How well do first-principles methods describe Hg3B2O6 (R-3c)?

Lattice constant c: calculated: PBE+D3(BJ) 13.26 Å | measured: 13.052 Å (293 K, diffraction)
Lattice constant a: calculated: PBE+D3(BJ) 9.029 Å | measured: 8.894 Å (293 K, diffraction)
Volume: calculated: r2SCAN+rVV10 13.25 Å³/atom; PBE+D3(BJ) 14.19 Å³/atom; PBE0 15.14 Å³/atom; PET-OMAD-S+D3(BJ) (machine-learned potential) 13.12 Å³/atom; r2SCANh 13.89 Å³/atom; DFT (PBEsol) 14.05 Å³/atom; DFT (r2SCAN) 13.97 Å³/atom | measured: 13.55 Å³/atom (293 K, diffraction)